Ba3Au2 (R-3), +2% biaxial strain in the (0001) plane; DFT (PBEsol); volume: 36.7 Å³ per atom
CdSnO<sub>2</sub> (P4mm, tetragonal), at a pressure of 1 GPa; r2SCAN+D3(BJ); change in volume: -2.706 %
Sc2In3YN6 (Cm); PET-OMat-S (machine-learned potential); formation energy: -0.79 eV per atom
Au<sub>4</sub>In<sub>7</sub>Sb (Amm2, orthorhombic), [010] axis strained by +3%, remaining dimensions unchanged; vdW-DF2 (remark: doubtful); density of states within about 0.4 eV of the Fermi level: 0.340 states/eV per atom
TaVSe<sub>5</sub> (Pm, monoclinic); rev-vdW-DF2; calculated band gap: 0.00 eV
MoTe<sub>4</sub>Br (P-1, triclinic), at a pressure of 1 GPa; PBE+D3(BJ) (remark: doubtful); mean electron effective mass: 0.31 electron masses
PdAu (R-3m), +2.4% uniaxial strain along [1-100]; DFT (PBE); calculated band gap: 0.00 eV
ordered Ba<sub>0.5</sub>Sr<sub>0.5</sub>Cl<sub>2</sub> (P4/mmm, tetragonal); TPSS (remark: doubtful); mean electron effective mass: 0.54 electron masses
IrCuAl (Fmmm, orthorhombic); WC (remark: doubtful: it includes the strain energy of another functional's geometry); formation energy: -0.07 eV per atom
Bi<sub>2</sub>Te<sub>3</sub> (R-3m, rhombohedral), +0.8% (0001) biaxial strain; PBE+D3(BJ); volume: 33.9 Å³ per atom [observed: unstrained Bi2Te3 (R-3m): volume 33.95 Å³/atom (diffraction)]
fcc Co; DFT (PBE); elastic Debye temperature: 504.1 K [observed: Debye temperature 410 K (cubic)]
SrHfAg<sub>2</sub>Sb<sub>4</sub> (P4mm, tetragonal), at a pressure of 2 GPa; DFT (PBEsol); density of states within about 0.2 eV of the Fermi level: 0.400 states/eV per atom
Sc<sub>2</sub>AlN<sub>3</sub> (I4/mmm, tetragonal); PET-OMat-S (machine-learned potential); lowest optical phonon at the zone centre (negative if imaginary): 42.32 cm⁻¹
SnCSi<sub>6</sub> (R3m, rhombohedral); PET-OMat-S (machine-learned potential); volume: 19.0 Å³ per atom
ordered ZnS<sub>0.875</sub>Se<sub>0.125</sub> (P3m1, trigonal), uniaxial strain ∥ [0001]: +1%; PET-OMAD-S (machine-learned potential); energy relative to the unstrained cell: 0.705 meV/atom; uniaxial stress, positive in tension: 1.157 GPa
delafossite CuInO<sub>2</sub> (R-3m, rhombohedral); DFT (PBE); elastic constant C33: 303.0 GPa; elastic constant C44: 18.23 GPa
BeZnSeTe (P3m1); MACE-MPA-0 (machine-learned potential); volume: 23.3 Å³ per atom
K<sub>2</sub>NaCl<sub>3</sub> (P-3m1, trigonal), +1.2% (0001) biaxial strain; DFT (PBE); volume: 29.3 Å³ per atom
AlGa<sub>3</sub>N<sub>2</sub>AsP (Cm, monoclinic); DFT (PBEsol); formation energy: -0.48 eV per atom
BaSrHfSnO<sub>6</sub> (Pmmm, orthorhombic), uniaxial strain ∥ [010]: +0.8%; DFT (LDA) (remark: doubtful); hole mass (harmonic mean over directions): 1.134 m_e
β-CuCl, uniaxial strain ∥ [1-100]: +1.6%; revPBE (remark: without LO-TO splitting); highest zone-center phonon frequency: 219 cm⁻¹ [observed: unstrained CuCl (F-43m): highest zone-centre phonon 173 cm⁻¹ (single crystal, 80 K, Raman)]
CoNiCuAl3 (Pm); MACE-MPA-0 (machine-learned potential); shear modulus (Hill average): 69.91 GPa; Young's modulus (Hill average): 183.3 GPa; Poisson's ratio (Hill average): 0.311; longitudinal speed of sound in a polycrystal: 6.540 km/s; transverse speed of sound in a polycrystal: 3.425 km/s; elastic Debye temperature: 495.9 K
PbCaFeBiO<sub>6</sub> (F-43m, cubic); MACE-MPA-0 (machine-learned potential) (remark: without LO-TO splitting); highest zone-center phonon frequency: 643 cm⁻¹
CoPt<sub>2</sub>NiAl<sub>4</sub> (Pm, monoclinic), in the unit cell of CoPt<sub>2</sub>NiSi<sub>4</sub>; DFT (LDA); density of states within about 0.2 eV of the Fermi level: 0.491 states/eV per atom
MgCoO<sub>2</sub> (Pmn2<sub>1</sub>, orthorhombic); DFT (PBEsol); formation energy: -1.64 eV per atom
ZrWSi<sub>4</sub> (Amm2, orthorhombic); PET-OMat-S (machine-learned potential) (remark: without LO-TO splitting); highest zone-center phonon frequency: 405 cm⁻¹
defect chalcopyrite HgAl<sub>2</sub>Te<sub>4</sub>, at a pressure of 2 GPa; DFT (LDA); hole mass (harmonic mean over directions): 0.225 m_e
HfSeTe, two-dimensional crystal, +2.4% in-plane biaxial strain; HSE03 (remark: doubtful); electron affinity: 4.65 eV
ordered W<sub>0.5</sub>Mo<sub>0.5</sub>S<sub>0.5</sub>Te<sub>1.5</sub> (P3m1, trigonal), +1.2% (0001) biaxial strain; rev-vdW-DF2; volume: 23.7 Å³ per atom
Hg<sub>2</sub>NF (R3m, rhombohedral); DFT (PBE); formation energy: 0.16 eV per atom
Li2VGaO4 (P2/m); DFT (PBE); formation energy: -2.08 eV per atom
WO<sub>3</sub> (Pm-3m, cubic), +1.5% (110) biaxial strain, out-of-plane dimension fixed; DFT (PBE) (remark: doubtful); hole mass (harmonic mean over directions): 1.879 m_e